First-principles data

crystal & space group & system & functional & remark & result & experimental value \\
\hline
PtAu3 & C2/m & -1.2% biaxial strain in the (001) plane & HISS+SOC & - & calculated bandgap 0.0 eV & - \\
WTi₄C₅ & I4/m & - & HSE06 & doubtful: it includes the strain energy of another functional's geometry & E_f -0.9 eV/atom & - \\
WRhPt & Imm2 & - & MS-PBEl & - & mean density of states in a window of roughly ±0.2 eV centred on EF 0.564 states/eV per atom; average Fermi velocity 5.859 10⁵ m/s & - \\
CdHg₃SeTe₃ & R3m & - & N12 & - & bulk modulus K 39 GPa & - \\
Ta₄Au & Fmmm & -1% biaxial strain in the (010) plane & EAM (force field) & doubtful: it relaxed to a cell whose proportions differ from the given one's by over 8% & lowest zone-center optical phonon frequency (negative if imaginary) 27.91 cm-1 & - \\
MgK₂ZnF₆ & Fm3̄m & - & PBEsol & without LO-TO splitting & ω_max(Γ) 513 cm-1 & - \\
MgHfCuZn & F-43m & - & r²SCAN & - & electron-phonon coupling parameter 0.320; conduction-electron mean free path at 300 K 9.136 nm & - \\
Na3TeF & Pm-3m & - & HSE12+SOC & without LO-TO splitting & ω_max(Γ) 231 cm-1 & - \\
Cd₅SSe₄ & R3m & - & r²SCAN+D3(BJ)-ATM+SOC & - & electron band mass 0.10 m0 & - \\
Cd₂Zn₄SeS₅ & P1 & +3% uniaxial strain along [001], other dimensions held & HSE06 & - & calculated bandgap 2.5 eV & - \\
Ag₃Al₂GaS₆ & P31m & - & PBEsol & - & bulk modulus K 84 GPa & - \\
PbZn₃S₃Te & P3m1 & - & BEEF-vdW & - & electron band mass 0.83 m0 & - \\
MgAg₂GeS₄ & I4̄2m & - & LDA & - & cell volume per atom 21 Å^3/atom & - \\
stannite Cu₂ZnGeTe₄ & - & - & r²SCAN & - & cell parameter a 6.027 Å; unit-cell edge length c 11.98 Å; ρ 5.918 g/cm^3; mean nearest-neighbor separation 2.580 Å; average bond length from Te to its 4 closest atoms 2.606 Å & a = 5.99 Å (powder), density = 6.067 g/cm³ (stannite, 300 K, X-ray) \\
Cd2MgHg2ZnS6 & Cm & - & HSE06 & - & average bond length from Hg to its 4 closest atoms 2.551 Å; average bond length from Mg to its 4 closest atoms 2.457 Å & - \\
PtNi₂Al₃ & P4/mmm & - & HSEsol & - & cell volume per atom 12 Å^3/atom & - \\